rhombohedral aluminium carbide, uniaxially strained by +1.5% along [0001]; PBEsol; V/N 12 A^3/atom; vs experimental value: unstrained Al4C3 (R-3m): volume = 11.42 Å³/atom (diffraction)
O3-NaRhO2 in R-3m, rhombohedral; mBJ; effective mass of electrons 1.34 m₀
Zr2Ag in I4/mmm, tetragonal; EAM (force field) (remark: doubtful: it relaxed to a cell whose proportions differ from the given one's by over 8%); V/N 21 A^3/atom; vs experimental value: volume = 21.08 Å³/atom (diffraction)
Al3NP2 in P3m1, trigonal, (11-20) biaxial strain, ε = +0.8%; HSE06; theoretical minimum vertical band gap 0.791 eV